Simulation summary

Crystal & Symmetry & Case & Theory & Remark & Result & measured \\
\hline
Ta3Nb3Te2 & R32 & 1 + 1 superlattice & HSE06 & - & formation enthalpy -0.18 eV per atom & - \\
trigonal BaSi2 & P-3m1 & - & LDA & - & density of states N(E) averaged over approximately E$_F$ ± 0.4 eV 0.340 states/eV per atom & - \\
3C-SiC & F$\bar{4}$3m & - & HSE06 & - & volume per atom 10.3 A^3/atom & volume = 10.35 Å³/atom (diffraction) \\
Fe1 Mn3 Nb2 Ta2 & Pmm2 & superlattice period 4 + 4 & r2SCAN & doubtful: differences from other cells or methods may come from unequal k-meshes, smearings or other settings & largest atomic spin magnetic moment 1.659 Bohr magnetons & - \\
Mn1 Ni1 S2 & P$\bar{4}$m2 & - & optPBE-vdW & - & formation enthalpy -0.58 eV per atom & - \\
BeMgCdSSe2 & Pmm2 & 1 + 1 superlattice & HSE06 & - & calculated band gap 2.73 eV & - \\
Mo2Ni3Pt3 & R-3m & 1 + 1 superlattice & SevenNet-l3i5 (machine-learned potential) & - & formation enthalpy -0.07 eV per atom & - \\
ordered Zr$_{0.5}$Ti$_{0.5}$S$_{0.5}$Se$_{1.5}$ & Cm & - & rVV10 & - & volume per atom 23.7 A^3/atom & - \\
Ag4PtAu & P-3m1 & 2 + 2 superlattice & SCAN+rVV10 & doubtful: it includes the strain energy of another functional's geometry & formation enthalpy -0.03 eV per atom & - \\
Ag3 Au3 Sn2 & Pmn2$_1$ & superlattice period 2 + 2 & v2-sregTM & - & R(589 nm) 75.16 %; index of refraction n for 589 nm light 1.852; optical extinction coefficient at a wavelength of 589 nm 4.657; index of refraction n for 193 nm light 1.119; optical extinction coefficient at a wavelength of 193 nm 1.655 & - \\
Ca4 Cd1 Pb1 Sn1 & R$\bar{3}$m & superlattice period 2 + 2 & WC & - & volume per atom 30.8 A^3/atom & - \\
S2 Sb2 Te1 & - & two-dimensional structure, bilayer, parallel stacking, S over Sb & r²SCAN+rVV10 & - & calculated band gap 1.09 eV & - \\
Al1 Ga1 Ni1 Pt2 Ti1 & Pmm2 & superlattice period 1 + 1 & PET-OMat-S (machine-learned potential) & - & G$_{Hill}$ 51.18 GPa; aggregate Young's modulus Y (VRH) 139.1 GPa; Hill-averaged Poisson ratio 0.359; longitudinal wave velocity of the polycrystalline aggregate 4.527 km s⁻¹; speed of sound (shear waves, polycrystal) 2.124 km s⁻¹; Debye temperature from elastic wave velocities 292.1 K & - \\
B1 Li1 S2 & I$\bar{4}$2d & - & HSE06 & - & calculated band gap 3.38 eV & - \\
Fe1 Mg1 Pd1 Pt1 & Pmmm & superlattice period 1 + 1 & PBEsol & - & density of states N(E) averaged over approximately E$_F$ ± 0.4 eV 0.679 states/eV per atom; spin polarization ratio near the Fermi energy -63.20 %; largest atomic spin magnetic moment 3.051 Bohr magnetons; orbital moment of the most magnetic element 0.056 Bohr magnetons & - \\
Rh3Mg2In & P4/mmm & - & PET-OMat-S (machine-learned potential) & - & formation enthalpy -0.47 eV per atom & - \\